Calculations on tetragonal BaCaSn2O6 [P4/mmm, #123] with SCAN (remark: doubtful: it includes the strain energy of another functional's geometry) yield an E_form of -2.4 eV per atom.
Calculations on a two-dimensional (2D) nanosheet of Bi3SbTe6 with PET-MAD-S 1.6 (machine-learned potential) yield an E_form of -0.2 eV per atom.
Calculations on cubic lead zirconium oxide [Pm-3m, #221] with DFT-LDA (remark: doubtful: it includes the strain energy of another functional's geometry) yield an E_form of -2.7 eV per atom.
With PBE+D3, we obtain for rhombohedral PbHg6S7 [R3m, #160] an E_form of -0.3 eV per atom.
Calculations on trigonal VSn2S3Se3 [P3m1, #156] with DFT (PBEsol) (remark: doubtful: it includes the strain energy of another functional's geometry) yield an E_form of -0.5 eV per atom.
With PBE+U, we obtain for Eu2Fe12As4P3 [P-6] an E_form of -0.4 eV per atom.
With rev-vdW-DF2, we obtain for tetragonal SnZnO2 [P4mm, #99] an E_form of -1.3 eV per atom.
Calculations on tetragonal RuNiAl2 [P4/mmm, #123] with r2SCAN meta-GGA (remark: doubtful: it includes the strain energy of another functional's geometry) yield an E_form of -0.7 eV per atom.
Calculations on vanadium aluminum carbide MAX phase with PET-OMat-S (machine-learned potential) yield an E_form of -0.6 eV per atom. As measured, V2AlC (P63/mmc) has a formation enthalpy of -188 kJ/mol (give or take 0.037, at 298 K, from a reaction's equilibrium temperature).
With PET-OMAD-S (machine-learned potential), we obtain for orthorhombic AlBP2 [Amm2, #38] (remark: doubtful: it includes the strain energy of another functional's geometry) an E_form of 0.2 eV per atom.
With DFT (PBEsol), we obtain for monoclinic PtNi4Zn5 [C2/m, #12] an E_form of -0.3 eV per atom.
With DFT (PBE), we obtain for orthorhombic ZrHfSi4 [F222, #22] an E_form of -0.5 eV per atom.
Calculations on CuAu-ordered GaAlN2 [P-4m2, #115] with r2SCAN meta-GGA yield an E_form of -1.2 eV per atom.
With revPBE, we obtain for tetragonal RbCsCuBr4 [I-4m2, #119] (remark: doubtful: it includes the strain energy of another functional's geometry) an E_form of -1.0 eV per atom.
Calculations on rhombohedral KLiNb2O6 [R3m, #160] (R3m chemical order, 70% hetero-pairs) with r2SCAN meta-GGA yield an E_form of -2.5 eV per atom.
Calculations on tetragonal Bi2O2Te (bismuth oxytelluride) [I4/mmm, #139] with revTPSS (remark: doubtful: it includes the strain energy of another functional's geometry) yield an E_form of -1.0 eV per atom.
Calculations on orthorhombic Eu2CrMnBi4 [Imm2, #44] with DFT (PBE) yield an E_form of -0.3 eV per atom.
Calculations on orthorhombic Ti2NbVSi8 [Pmm2, #25] with revTPSS (remark: doubtful: it includes the strain energy of another functional's geometry) yield an E_form of -0.6 eV per atom.
Calculations on Hf2Mo2CN3 [R-3m] with PET-MAD-S 1.6 (machine-learned potential) yield an E_form of -0.9 eV per atom.
Calculations on hexagonal Eu5PbGe5 [P-6m2, #187] with PBE+U yield an E_form of -0.4 eV per atom.
With DFT (PBE), we obtain for trigonal PtWS2Te2 [P3m1, #156] (remark: doubtful: it includes the strain energy of another functional's geometry) an E_form of -0.2 eV per atom.
With PET-OMat-S (machine-learned potential), we obtain for monoclinic Ga2AlBN4 [Pm, #6] an E_form of -0.7 eV per atom.
Calculations on tetragonal NaLaHfZrO6 [I-4, #82] with DFT (PBE) yield an E_form of -3.2 eV per atom.
Calculations on trigonal Ce2HfO6 [P-3m1, #164] with MACE-MPA-0 (machine-learned potential) yield an E_form of -3.6 eV per atom.
With SCAN, we obtain for PdCoO2 delafossite (remark: doubtful: it includes the strain energy of another functional's geometry) an E_form of -1.2 eV per atom.
Calculations on MgSnO2 [P4mm] with DFT-LDA (remark: doubtful: it includes the strain energy of another functional's geometry) yield an E_form of -2.0 eV per atom.
With DFT (PBEsol), we obtain for orthorhombic Ga2B3P5 [Imm2, #44] an E_form of -0.3 eV per atom.
Calculations on monoclinic BaCaMg4As4 [P2/m, #10] with DFT (PBEsol) yield an E_form of -0.9 eV per atom.
Calculations on monoclinic TaVSe5 [Pm, #6] with MACE-MPA-0 (machine-learned potential) yield an E_form of -0.5 eV per atom.
With PET-MAD-S 1.6 (machine-learned potential), we obtain for trigonal K3BiSbCl9 [P3m1, #156] an E_form of -1.6 eV per atom.
With SCAN, we obtain for trigonal Zr4Al2CN [P-3m1, #164] (remark: doubtful: it includes the strain energy of another functional's geometry) an E_form of -1.0 eV per atom.
Calculations on monoclinic Ga3InP4 [Cm, #8] with revPBE+D3(BJ) (remark: doubtful: it includes the strain energy of another functional's geometry) yield an E_form of -0.3 eV per atom.